## Sc3TaNb2C6 (C2/m, monoclinic), neutral Nb antisite on the Sc site (site 2 of 2), 36-atom cell
r²SCAN results
density of states N(E) averaged over approximately EF ± 0.4 eV: 0.172 states/eV per atom

## Ti2W4CN5 (P3m1, trigonal), neutral N vacancy (site 1 of 5), 48-atom cell
HSE results
density of states N(E) averaged over approximately EF ± 0.4 eV: 0.275 states/eV per atom

## Ta2Co (I4/mcm), Sb substituting for Ta, 1 in 16
GGA-PBEsol results
density of states N(E) averaged over approximately EF ± 0.4 eV: 0.928 states/eV per atom

## Zr2CuGe4 (Cmcm)
r2SCAN+rVV10 results
density of states N(E) averaged over approximately EF ± 0.4 eV: 0.279 states/eV per atom

## cadmium oxide (Fm-3m, cubic)
r2SCAN+rVV10 results
remark: doubtful: the average over energy may be far from the value at the Fermi level itself, and can even change the other way
density of states N(E) averaged over approximately EF ± 0.4 eV: 0.204 states/eV per atom

## Heusler NbCo2Al
LDA results
density of states N(E) averaged over approximately EF ± 0.4 eV: 0.802 states/eV per atom
spin polarization around the Fermi energy: 0.28 %
maximum spin magnetic moment on a single atom: 0.749 μB
observed: ordered moment = 0.67 μB (for Co)

## Ca2MnIr4P3 (P-4m2)
MS1 results
remark: not the ground state
density of states N(E) averaged over approximately EF ± 0.4 eV: 0.473 states/eV per atom
spin polarization around the Fermi energy: 5.36 %
maximum spin magnetic moment on a single atom: 3.541 μB

## Ba2Au2SnAs (P-6m2, hexagonal), neutral Ba vacancy, 24-atom cell
GGA-PBEsol results
density of states N(E) averaged over approximately EF ± 0.4 eV: 0.538 states/eV per atom

## Ta3V3FeIr (R3, rhombohedral)
BEEF-vdW results
density of states N(E) averaged over approximately EF ± 0.4 eV: 0.828 states/eV per atom
mixing enthalpy with respect to Pm-3 V6FeIr and Pm-3 Ta6FeIr: 26.65 meV/atom

## TiTaMoRu (F-43m), Sc substituting for Ta, 1 in 8
HSE results
density of states N(E) averaged over approximately EF ± 0.4 eV: 0.652 states/eV per atom

## Nb8CuRh7 (I4/mmm, tetragonal), middle pair
r2SCAN+D3(BJ) results
density of states N(E) averaged over approximately EF ± 0.4 eV: 0.808 states/eV per atom
pair interaction energy E_int (negative values indicate attraction): -0.010 eV

## SrIn5 (F-43m, cubic), neutral Sr antisite on the In site (6-fold site), 24-atom cell
HSE results
density of states N(E) averaged over approximately EF ± 0.4 eV: 0.425 states/eV per atom

## Ba2Rh3PdSb4 (P-4m2, tetragonal), neutral Sb antisite on the Rh site (5-fold site), 30-atom cell
HISS results
density of states N(E) averaged over approximately EF ± 0.4 eV: 0.402 states/eV per atom

## Y2Sc3 (I4/mmm)
mBEEF results
density of states N(E) averaged over approximately EF ± 0.4 eV: 1.672 states/eV per atom

## Ti6Bi2N (P-3m1, trigonal)
GGA-PBEsol results
density of states N(E) averaged over approximately EF ± 0.4 eV: 1.058 states/eV per atom

## ordered RhGe0.75Si0.25 (Pm, monoclinic), Pb substitutional on Ge (site 3 of 3), 1 in 12
r²SCAN results
density of states N(E) averaged over approximately EF ± 0.4 eV: 0.417 states/eV per atom

## Sb3Se4 (R-3m, rhombohedral)
HSE03 results
density of states N(E) averaged over approximately EF ± 0.4 eV: 0.366 states/eV per atom

## IrAl3 (P63/mmc, hexagonal)
LDA results
density of states N(E) averaged over approximately EF ± 0.4 eV: 0.225 states/eV per atom

## WCoRh (Imm2, orthorhombic)
r2SCAN+rVV10 results
density of states N(E) averaged over approximately EF ± 0.4 eV: 0.782 states/eV per atom
spin polarization around the Fermi energy: -39.34 %
maximum spin magnetic moment on a single atom: 1.611 μB

## C15 TaCr2, Ag substitutional on Ta, 1 in 8
r²SCAN results
density of states N(E) averaged over approximately EF ± 0.4 eV: 0.788 states/eV per atom

## La2RhPt3Si4 (P-4m2, tetragonal), Ni substitutional on Si (site 3 of 3), 6.25% Ni
GGA-PBEsol results
remark: doubtful: the average over energy may be far from the value at the Fermi level itself, and can even change the other way
density of states N(E) averaged over approximately EF ± 0.4 eV: 0.516 states/eV per atom

## Ca2PdNi3As4 (P-4m2, tetragonal), neutral Ni vacancy (4-fold site), 30-atom cell
GGA-PBEsol results
density of states N(E) averaged over approximately EF ± 0.4 eV: 0.510 states/eV per atom

## HfNb3CN2 (C2, monoclinic), vanadium substitutional on Nb (site 3 of 3), 1 in 15
HSE results
density of states N(E) averaged over approximately EF ± 0.4 eV: 0.321 states/eV per atom

## La6PdPt3Ge4 (C2)
HSE results
density of states N(E) averaged over approximately EF ± 0.4 eV: 0.573 states/eV per atom
mixing enthalpy with respect to Immm La3Pd2Ge2 and Immm La3Pt2Ge2: 1.324 meV/atom

## Au4Al (I4/m, tetragonal), neutral Al vacancy, 25-atom cell
GGA-PBEsol results
density of states N(E) averaged over approximately EF ± 0.4 eV: 0.292 states/eV per atom

## La2Ni4AlP3 (P-4m2, tetragonal), neutral La vacancy, 30-atom cell
mBEEF results
density of states N(E) averaged over approximately EF ± 0.4 eV: 0.576 states/eV per atom

## YIrGa (Pnma, orthorhombic), Ti substitutional on Y, 1 in 8
HLE17 results
density of states N(E) averaged over approximately EF ± 0.4 eV: 0.597 states/eV per atom

## Ta3Cr8Ga (P3m1, trigonal), Fe substitutional on Cr (site 2 of 4), 1 in 24
r2SCAN-L results
density of states N(E) averaged over approximately EF ± 0.4 eV: 0.827 states/eV per atom

## LaCoGeN (P4/nmm, tetragonal), neutral Co vacancy, 32-atom cell
HSE results
density of states N(E) averaged over approximately EF ± 0.4 eV: 0.324 states/eV per atom

## Sc2Hf3N4 (P-3m1, trigonal), W substitutional on Hf (3-fold site), 1 in 12
r2SCAN+SOC results
density of states N(E) averaged over approximately EF ± 0.4 eV: 0.256 states/eV per atom

## La2Ir2Al2Ga (C2/m, monoclinic)
r2SCAN+SOC results
density of states N(E) averaged over approximately EF ± 0.4 eV: 0.555 states/eV per atom
mixing enthalpy with respect to C2/m La2Ir2Al3 and C2/m La2Ir2Ga3: 6.028 meV/atom

## Pt7PdGe2Si6 (Pm, monoclinic), neutral interstitial Pt, 32-atom cell
r²SCAN results
density of states N(E) averaged over approximately EF ± 0.4 eV: 0.237 states/eV per atom